DFT results

formula	symmetry	case	method	remark	calculated direct band gap [eV]	expt.
CdSbO2Cl(010) surface	P2_1/m	12.0 Å film	vdW-DF3-opt1	-	2.423	-
Ga4NP3(11-20) surface	P3m1	3.7 Å film	HSE06	-	3.264	-
SrTeF6	C2/m	-	HSE06	-	5.679	-
tetragonal yttrium niobate(101) surface	I4_1/a	14.0 Å film	HSE12s	doubtful: the cells may differ in a second way, such as a distortion that only some of them made, so their differences needn't come from the stated change	5.517	bulk YNbO4 (C2/c): optical gap = 4.1 eV (absorbance spectrum)
ordered Hf0.5Zr0.5S0.5Se1.5	Cm	freestanding sheet, 3 layers	HISS	-	1.578	-
strontium zinc oxide	R-3m	-	HSE06	-	4.418	SrZnO2 (Pnma): band gap = 3.95 eV (nanostructure, optical absorption edge)
TiSn2S2Se4	C2/m	freestanding sheet, 2 layers	HISS	-	1.510	-
lithium hafnium chloride	R-3	freestanding sheet, 2 layers	HSE06+D3	-	5.728	-
RbNa2Bi	Fm-3m	-	r2SCAN	-	0.520	-
NaPSe3(010) surface	C2/m	7.7 Å film	HSEsol	-	2.214	-
AsSBr	P2_1/m	freestanding sheet, 1 layer	HISS	-	2.611	-
SrAgP	P63/mmc	(11-20) surface, 6.5 Å film	HISS	-	0.917	-